Sr2CoO4 (I4/mmm); the RPA on formation and cohesion (on r2SCAN's orbitals); cohesive energy by the RPA 4.68 eV per atom
elpasolite dipotassium sodium aluminum hexafluoride; HSE06; computed least direct gap 9.51 eV
Cu3PO4 (cuprous phosphate) (P-3m1); r2SCAN; volume 11.4 Å³/atom
Ag3PS4 (Pmn21); derived from r2SCAN and from the RPA on formation and cohesion (on r2SCAN's orbitals); excess of the RPA's formation energy over the functional's 0.036 eV per atom
FeB-type hafnium monosilicide; the RPA on formation and cohesion (on r2SCAN's orbitals); cohesive energy by the RPA 6.15 eV per atom; formation energy by the RPA -0.74 eV per atom [measured: formation enthalpy -142 kJ/mol (298 K)]
alpha-AgSbS2 (C2/c); HSE06; computed least direct gap 2.14 eV; computed band gap with spin-orbit coupling 1.96 eV [measured: band gap 1.7 eV (miargyrite)]
DyFeAl4 (Pmma); r2SCAN; shear modulus 69 GPa; Young's modulus 167 GPa
BaGd2NiO5 (Immm); r2SCAN+U; volume 14.1 Å³/atom [measured: volume 14.07 Å³/atom (diffraction)]